{"compound": "trigonal MgZnO2", "space_group": "P3m1", "system": "under 6 GPa pressure", "method": "DFT (PBEsol)", "volume [Å³/atom]": 11.4}
{"compound": "trigonal Ta2Te", "space_group": "P-3m1", "method": "DFT-LDA", "volume [Å³/atom]": 19.3}
{"compound": "tetragonal W2MoGe3Si3", "space_group": "I4mm", "system": "ε_biax = -2% in the (001) plane", "method": "PET-MAD-S 1.6 (machine-learned potential)", "volume [Å³/atom]": 13.7}
{"compound": "orthorhombic CoFe", "space_group": "Amm2", "system": "ε_biax = -1.2% in the (100) plane", "method": "DFT (PBEsol)", "volume [Å³/atom]": 10.7, "measured": "unstrained CoFe (Pm-3m): volume 11.66 Å³/atom (diffraction)"}
{"compound": "trigonal W3TaFe8", "space_group": "P3m1", "method": "DFT (PBE)", "remark": "doubtful", "volume [Å³/atom]": 12.4}
{"compound": "monoclinic Mg5HgSTe2Se3", "space_group": "Cm", "system": "ε_biax = +2.4% in the (100) plane", "method": "DFT (PBEsol)", "volume [Å³/atom]": 28.6}
{"compound": "triclinic H2ZnSO5", "space_group": "P-1", "method": "PBEsol+D3(BJ)", "volume [Å³/atom]": 9.2, "measured": "H2ZnSO5 (C2/c): volume 9.83 Å³/atom (diffraction)"}
{"compound": "monoclinic AgIn", "space_group": "Pm", "system": "ε_biax = +1.6% in the (001) plane", "method": "r2SCAN meta-GGA", "volume [Å³/atom]": 21.1}
{"compound": "monoclinic Sr2GaTaO6", "space_group": "C2/m", "method": "SevenNet-0+D3(BJ) (machine-learned potential)", "volume [Å³/atom]": 12.4, "measured": "Sr2GaTaO6 (I4/m): volume 12.27 Å³/atom (298 K, diffraction)"}
{"compound": "HfSSe", "space_group": "P3m1", "method": "PBE+D3(BJ)", "volume [Å³/atom]": 22.9}
{"compound": "HfZr2TiO8", "space_group": "Cm", "system": "-3.6% uniaxial strain along [100]", "method": "DFT (PBEsol)", "volume [Å³/atom]": 13.2}
{"compound": "rhombohedral CoNi2TeO6", "space_group": "R3", "method": "SevenNet-l3i5 (machine-learned potential)", "volume [Å³/atom]": 10.8}
{"compound": "rhombohedral MgGeN2", "space_group": "R-3m", "system": "ε_biax = -2% in the (0001) plane", "method": "MACE-MPA-0+D3(BJ) (machine-learned potential)", "volume [Å³/atom]": 9.3}
{"compound": "trigonal TiMoC", "space_group": "P31m", "method": "PET-MAD-S 1.6 (machine-learned potential)", "volume [Å³/atom]": 12.6}
{"compound": "orthorhombic Hf2NbTi2C5", "space_group": "Imm2", "system": "ε_biax = +2% in the (001) plane", "method": "PET-OMat-S (machine-learned potential)", "volume [Å³/atom]": 11.7}
{"compound": "tetragonal Pd5CdAs", "space_group": "P4/mmm", "system": "-2.25% strain applied along the [001] axis", "method": "MACE-MPA-0 (machine-learned potential)", "volume [Å³/atom]": 16.5}
{"compound": "cubic Pr2CdTiO6", "space_group": "Fm-3m", "method": "PET-OMat-S (machine-learned potential)", "volume [Å³/atom]": 13.6}
{"compound": "MAX-phase Ti2AlN", "system": "ε_biax = -2.4% in the (0001) plane", "method": "SevenNet-0 (machine-learned potential)", "volume [Å³/atom]": 13.0}
{"compound": "L10 NiZn", "space_group": "P4/mmm", "method": "DFT-LDA", "volume [Å³/atom]": 11.0, "measured": "volume 12.19 Å³/atom (diffraction)"}
{"compound": "ZnSO4", "space_group": "F-43m", "system": "at 4.5 GPa", "method": "SevenNet-l3i5 (machine-learned potential)", "volume [Å³/atom]": 19.1, "measured": "ZnSO4 (Pnma) at ambient pressure: volume 11.48 Å³/atom (diffraction)"}
{"compound": "PbCaFeTaO6", "space_group": "F-43m", "system": "at 6 GPa", "method": "PET-OMat-S (machine-learned potential)", "volume [Å³/atom]": 11.9}
{"compound": "rhombohedral KAsO2", "space_group": "R-3m", "method": "MACE-MPA-0 (machine-learned potential)", "volume [Å³/atom]": 14.7, "measured": "KAsO2 (Pbcm): volume 18.03 Å³/atom (diffraction)"}
{"compound": "tetragonal Ti2V2Mn2FeCo", "space_group": "P4mm", "system": "-2% strain applied along the [001] axis", "method": "DFT (PBEsol)", "volume [Å³/atom]": 11.8}
{"compound": "monoclinic SnSi3C2Ge2", "space_group": "Pm", "method": "GFN1-xTB (tight binding)", "volume [Å³/atom]": 17.0}